* MgSbTe2Br (C2/m): GAM cell volume per atom 36.0 Å3/atom
* Ge5SiC2 (Pm): PET-OMat-S (machine-learned potential) cell volume per atom 17.6 Å3/atom
* Mg2AgGaSe3S (Cm): hybrid DFT (HSE06) cell volume per atom 24.7 Å3/atom
* Hg2Mg3STe2Se2 (Pm): MACE-MPA-0 (machine-learned potential) cell volume per atom 30.7 Å3/atom
* titanium copper silicide Ti2Cu3Si (P63/mmc): DFT-PBEsol cell volume per atom 13.0 Å3/atom
* TaSnS2Se2 (P-1): rVV10 cell volume per atom 24.5 Å3/atom
* AuIn2 (Fm-3m): r2SCAN+SOC cell volume per atom 23.4 Å3/atom [lab value: volume 22.91 Å³/atom (diffraction)]
* Sc4SeS3Te2 (Cm): rVV10 cell volume per atom 24.7 Å3/atom
* NaCu4SeS3 (P3m1): DFT-PBEsol cell volume per atom 17.0 Å3/atom
* Nb-Ag-Au-In compound Nb4Ag3AuIn4 (Imm2): DFT-PBEsol cell volume per atom 18.4 Å3/atom
* scandium manganese sulfide ScMnS2 (P4/mmm): DFT (r2SCAN) cell volume per atom 17.6 Å3/atom
* Sr-Pd-Sn compound Sr2Pd6Sn (C2/m): hybrid DFT (HSE06) cell volume per atom 20.3 Å3/atom